formula & symmetry & system & functional & remark & net magnetization [μB/atom] & experiment \\
\hline
F18Li6Mn2V & P321 & - & DFT-r2SCAN & - & 0.26 & - \\
O4TiV & I-4m2 & uniaxial strain ∥ [001]: +1.2% & DFT-HSE06 & - & 0.17 & - \\
CdCu2O4Sn & P-3m1 & - & DFT (LDA) & - & 0.00 & - \\
SeTeV & - & isolated sheet, uniaxial strain εxx = +2%, x ∥ shortest lattice vector & r2SCAN+rVV10 & - & 0.33 & - \\
Ca3IrNiO7 & I4mm & - & DFT-r2SCAN & - & 0.15 & - \\
paraelectric hexagonal yttrium manganate & - & under biaxial strain of +1% in the (10-10) plane & DFT-PBE & - & 0.80 & YMnO3 (hexagonal, P63cm): saturation moment per atom = 0.04 μB (in a saturating field, average per Mn over oxygen-deficient strained film on Al2O3 with coexisting ferromagnetic and antiferromagnetic regions, SQUID magnetometry) \\
CoMo2Pt & P3m1 & - & DFT (LDA) & - & 0.18 & - \\
titanium(II) chloride (TiCl2) & P-3m1 & pressurized to 0.5 GPa & PBE+D3(BJ) & doubtful & 0.05 & - \\
Ca2LaO6Ru & R-3 & in the Sr2LaRuO6 lattice & HSE06@PBE & - & 0.30 & - \\
Co6MoNb & P-6m2 & ε = -3.6% along [11-20], all other strain components zero & DFT-PBE & doubtful & 0.20 & - \\
CoCuNi6 & P4/mmm & uniaxial strain ∥ [001]: +1.6% & optB88-vdW & - & 0.62 & - \\
CoPd & R-3m & - & DFT (LDA) & - & 1.06 & CoPd (Fm-3m): saturation moment per atom = 1.16 μB (extrapolated to 0 K and infinite field, magnetic induction) \\
FeGeIrV & F-43m & in the VFeCoGe lattice & optB86b-vdW & - & 0.47 & - \\
GaMn2NNi & P4/mmm & - & DFT (LDA) & - & 0.58 & - \\
bismuth iron oxide (BiFeO3) & R3c & under biaxial strain of -0.5% in the (0001) plane & DFT-PBEsol & not the ground state & 0.63 & BiFeO3 (perovskite): saturation moment per atom = 0.01 μB (in a saturating field, 5 K, weak ferromagnetism of canted antiferromagnet, epitaxial film, SQUID magnetometry) \\
CrGeNa2O5 & P21212 & - & DFT-r2SCAN & - & 0.22 & - \\
CdFeO2 & P4/mmm & - & LDA (VWN) & - & 0.79 & - \\
NbS4V & - & isolated sheet & rSCAN & - & 0.33 & - \\
Fe5Ni3 & Cmm2 & pressurized to 12 GPa & DFT-r2SCAN & - & 1.88 & Fe0.625Ni0.375 (alloy) at ambient pressure: saturation moment per atom = 1.914 μB (2 K, mean moment, mainly fcc) \\
Sr3Ru2O7 & I4/mmm & -2.25% biaxial strain in the (100) plane & DFT-PBE & - & 0.31 & - \\
Ba2GdGe16Ru4 & I4/mmm & - & PBE+U & - & 0.31 & - \\
xifengite (Fe5Si3) & - & -3.6% biaxial (0001) strain at constant perpendicular cell length & DFT (LDA) & - & 0.83 & unstrained Fe5Si3 (D8_8 (Mn5Si3 type), P63/mcm): saturation moment per atom = 0.606 μB (0 K) \\
EuFe6In6 & Immm & - & PBE+U & - & 0.41 & - \\
AgCs2F6Ni & R-3m & - & DFT-r2SCAN & - & 0.10 & - \\
InMnNi2 & Fm-3m & under biaxial strain of -1.6% in the (001) plane & optB86b-vdW & - & 1.05 & unstrained InMnNi2 (L21, Fm-3m): saturation moment per atom = 1.11 μB (spontaneous magnetisation at 4.2 or 5 K) \\
Mo2S8VW & P-6m2 & - & PBE+D3(BJ) & - & 0.07 & - \\
L10 iron palladium & P4/mmm & - & DFT-PBEsol & - & 1.62 & FePd (alloy, Fm-3m): saturation moment per atom = 1.685 μB (magnetic induction) \\
VTa2NbS8 & Pmmm & -3% biaxial strain in the (001) plane & DFT-r2SCAN & - & 0.14 & - \\
KLaO6Ru2 & P4/mmm & uniaxial strain ∥ [001]: -2.4% & DFT-PBE & doubtful & 0.00 & - \\
BiCo4In & P-6m2 & - & DFT-PBE & - & 0.68 & - \\
CrO6RhSr3 & R-3c & - & PBE+U & - & 0.00 & - \\
C14 Laves phase Fe2Ti & - & uniaxial strain ∥ [0001]: +2.4% & DFT-r2SCAN & doubtful & 1.12 & - \\